compound; symmetry; case; theory; remark; theoretical minimum direct band gap [eV]; experiment
molybdic oxide (MoO₃); Ama2, orthorhombic; on the lattice of CrO3; DFT (r2SCAN); -; 3.014; MoO3 (orthorhombic alpha-MoO3, Pnma): smallest direct gap 3.2 eV (nanostructure, diffuse reflectance spectroscopy)
Zn₃MgO₄; P3m1, trigonal; -; DFT-PBEsol; -; 0.974; Mg0.25Zn0.75O (alloy, wurtzite, P63mc): band gap 3.8 eV (film, 300 K, optical absorption)
In₄Se₃S; R3m, rhombohedral; -2.4% biaxial strain in the (0001) plane, other dimensions held; r2SCAN+D3(BJ); -; 0.983; -
Ge2STe; Pm; +1.6% biaxial strain in the (001) plane; DFT (r2SCAN); -; 0.390; -
zinc-blende ZnS; F-43m; +0.75% biaxial strain in the (110) plane; DFT-PBEsol; -; 2.000; unstrained ZnS (β, zincblende, F-43m): band gap 3.84 eV
KSbO3; R-3; -; DFT (LDA); -; 2.916; -
bulk Janus 3R-MoSSe; -; +2% biaxial strain in the (0001) plane; GW (G₀W₀@PBE); -; 1.892; -
MoWS₄; P6̄m2, hexagonal; +1.5% biaxial strain in the (0001) plane; DFT-PBEsol; -; 1.383; unstrained Mo0.5W0.5S2 (alloy, 2H, P63/mmc): smallest direct gap 1.94 eV (80 K, reflectance spectroscopy)
wurtzite cadmium(II) selenide; -; +1.6% biaxial strain in the (11-20) plane, other dimensions held; PBE+D3(BJ); -; 0.491; unstrained CdSe (P63mc): band gap 1.7 eV (bulk)
cubic perovskite rubidium trifluorozincate; Pm3̄m, cubic; +1% biaxial strain in the (110) plane; DFT (r2SCAN); -; 6.089; -
gallium monosulfide (GaS); P6̄m2, hexagonal; -; PBE0; -; 3.189; GaS (P63/mmc): smallest direct gap 2.83 eV (single crystal, 298 K, E0 reflection peak at zone centre, possibly excitonic, same for both polarizations)
trilithium antimonide (Li₃Sb); Fm3̄m, cubic; -1.2% biaxial strain in the (111) plane; B3LYP; -; 3.602; Li3Sb (Fm-3m): smallest direct gap 3.1 eV (film, optical)
gamma-trisilicon tetranitride; -; -; HSE06@PBE; -; 4.824; band gap 4.8 eV (cubic spinel, powder, soft X-ray absorption and emission spectroscopy)
In₂Li₂SiGe₃O₁₂; P1, triclinic; -; PBE0; -; 5.356; -
Ta2O5; C2/m; -1.6% uniaxial strain along [010]; HSE06@PBE; -; 5.191; unstrained Ta2O5 (Amm2): band gap 4.0 eV (powder, diffuse reflectance)
BiLi₂SbTe₄; Pmma, orthorhombic; -; hybrid DFT (HSE06); doubtful: the step to a band edge, which was taken from another method's bands, may not hold here; 0.311; -